{"compound": "zinc fluoride", "space_group": "Pbcn, No. 60", "system": "neutral fluorine vacancy (V_{F}), 24 atoms/cell", "method": "DFT-PBE", "remark": "doubtful", "total magnetic moment per cell [μB]": 0.000, "largest local magnetic moment (spin contribution) [μB]": 0.000}
{"compound": "LiBeAs", "system": "(100) slab, thickness ≈ 9 Å, indices referred to the ordered cell", "method": "HSE06@PBE", "E_vac − E_VBM [eV]": 4.56}
{"compound": "RuNiSi2(110)", "space_group": "P4/mmm, No. 123", "system": "8.2 Å thick", "method": "PET-OMat-S (machine-learned potential)", "specific surface energy [J m⁻²]": 0.91}
{"compound": "YLu3O6", "space_group": "R3, No. 146", "method": "DFT-PBEsol", "shear modulus (VRH average) [GPa]": 70.50, "E_VRH [GPa]": 184.1, "energy of mixing ΔE_mix (reference states: Y2O3 and Lu2O3, both in space group R-3c) [meV/atom]": 0.239, "Poisson's ratio (Voigt–Reuss–Hill average)": 0.305, "polycrystalline longitudinal elastic wave velocity v_l [km s⁻¹]": 5.393, "polycrystalline shear wave velocity [km s⁻¹]": 2.855}
{"compound": "La2Zn6SnGe2", "space_group": "Amm2, No. 38", "method": "DFT-r2SCAN", "calculated electronic band gap [eV]": 0.00}
{"compound": "beta-diniobium nitride(10-10)", "system": "4.6 Å thick", "method": "revPBE", "vacuum work function [eV]": 3.07}
{"compound": "CaBeTiPb2", "space_group": "P4/nmm, No. 129", "method": "SevenNet-0 (machine-learned potential)", "lowest zone-center optical phonon frequency (negative if imaginary) [cm^-1]": 31.35}
{"compound": "CaZrSi2(010)", "space_group": "Amm2, No. 38", "system": "8.2 Å thick", "method": "DFT-PBE", "vacuum work function [eV]": 3.62}
{"compound": "HfSiC2", "system": "(11-20) film, about 10 Å thick (on the ordered crystal's own axes), with Ta for the outermost Hf", "method": "vdW-DF-cx", "density of electronic states g(E) within roughly 0.2 eV on either side of the Fermi level [states/eV per atom]": 0.221}
{"compound": "HfZr3Si4S4", "space_group": "I4mm", "system": "neutral Si vacancy, 24-atom cell, from the pure elements", "method": "DFT-PBEsol", "remark": "doubtful", "formation energy E_f [eV]": 2.29}
{"compound": "In2PAs", "space_group": "I-42d", "method": "MACE-MPA-0 (machine-learned potential)", "bulk modulus B [GPa]": 62}
{"compound": "YInN2", "space_group": "P4/mmm", "method": "DFT-PBE", "density of electronic states g(E) within roughly 0.4 eV on either side of the Fermi level [states/eV per atom]": 0.051}
{"compound": "CdZnO2", "space_group": "P3m1", "method": "HSE06+D4", "calculated electronic band gap [eV]": 1.46}
{"compound": "AgCu7O4", "space_group": "P2/m", "system": "neutral Cu vacancy (site 2 of 4), 24-atom cell, from the pure elements", "method": "DFT-PBEsol", "formation energy E_f [eV]": 0.67}
{"compound": "PbNCSCl", "space_group": "P21/m", "method": "PET-OMat-S (machine-learned potential)", "remark": "doubtful: it includes the strain energy of another functional's geometry", "formation energy from the elements [eV per atom]": -0.38}
{"compound": "ordered W0.5Mo0.5S2", "space_group": "C2/m, No. 12", "system": "two-dimensional (2D) nanosheet, layer number N = 1", "method": "r2SCAN+rVV10", "calculated electronic band gap [eV]": 1.92, "observed": "W0.5Mo0.5S2 (alloy, P63/mmc): band gap 2.2 eV (1 layer, 300 K, scanning tunnelling spectroscopy)"}